Calculations on a neutral Si vacancy in stishovite (silica) (24-atom simulation cell, +1.5% equibiaxial strain parallel to (001)) with vdW-DF-cx (remark: doubtful: the moment doesn't fit the electron count, so bands are partly filled on this k-mesh) yield a net spin moment of the cell of 3.05 μB and a largest spin moment on one atom of 0.462 μB. With PBE+D3(BJ), we obtain for a sheet of Mn4Se3Te (Amm2) (2-layer) (remark: doubtful) a work function of 4.19 eV. Calculations on the (110) facet of ZB indium phosphide (4.2 Å thick) with optB86b-vdW yield an ionization potential of 5.51 eV. In the lab, it shows an ionisation energy of 5.85 eV ((110) face, photoemission). With HSE06@PBE, we obtain for the (11-20) facet of Al2AsSb (P3m1) (4.2 Å thick) a calculated band gap of 2.33 eV. With DFT (PBEsol), we obtain for Li4La2TlIn (R-3m) a density of states within about 0.4 eV of the Fermi level of 0.366 states/eV per atom. With LAK, we obtain for Al4P3Sb (Cm) a calculated band gap of 1.32 eV. With r2SCAN+D3(BJ)-ATM, we obtain for the (100) facet of TiVO4 (P-42_1m) (9.1 Å thick) an ionization potential of 5.77 eV. With DFT (r2SCAN), we obtain for LaRu3B2 (P6/mmm) a volume of 13.6 Å³ per atom. Measurements on LaRu3B2 (P6/mmm) find a volume of 13.63 Å³/atom (diffraction). With WC, we obtain for a neutral Ag vacancy (9-fold site) in Zr3Ag4Ge2 (P31m) (27-atom cell) a density of states within about 0.4 eV of the Fermi level of 0.491 states/eV per atom. Calculations on In2Ga2AlAs5 (Cm) with DFT (r2SCAN) yield a calculated widest gap near the Fermi level of 0.342 eV and a calculated gap between filled and empty levels of 0.342 eV. Calculations on lithium aluminum selenide (R-3m) with PBE+D2 yield a calculated widest gap near the Fermi level of 1.587 eV and a calculated gap between filled and empty levels of 1.587 eV. Measurements on LiAlSe2 (Pna21) find a band gap of 3.6 eV (powder, optical band gap). With DFT (PBE), we obtain for the (11-20) surface of HfSiC2 (R3m) (8.3 Å film) a mean distance to the nearest neighbour of 1.939 Å, a distance between the film's outermost nuclei of 6.967 Å and a shortest distance between two atoms of 1.815 Å. With DFT (PBE), we obtain for a neutral Si vacancy in B20 nickel monosilicide (P2_13) (nickel-rich, 32 atoms/cell) a formation energy of -1.30 eV. With DFT (r2SCAN), we obtain for the (010) facet of Ag3In2BiO6 (C2/m) (5.1 Å thick) (remark: doubtful: it includes the strain energy of another functional's geometry) a surface energy of 0.97 J/m². Calculations on Mg2CdZn2S5 (R3m) with PET-OMat-S (machine-learned potential) yield a bulk modulus of 58 GPa. With PET-MAD-S 1.6+D3(BJ) (machine-learned potential), we obtain for ZrTiS6 (Pm) a shear modulus (Hill average) of 25.66 GPa, a Young's modulus (Hill average) of 63.28 GPa, an energy of mixing from TiS3 and ZrS3 in the P21/m structure of 16.94 meV/atom and a Poisson's ratio (Hill average) of 0.233.